First-principles data

Q: What does DFT-PBE give for rock-salt rubidium bromide (remark: without LO-TO splitting)?
A: The highest zone-center phonon is 77 cm-1.
Experimentally, RbBr (Fm-3m) has a highest zone-centre phonon of 88 cm⁻¹ (film, far-infrared transmission).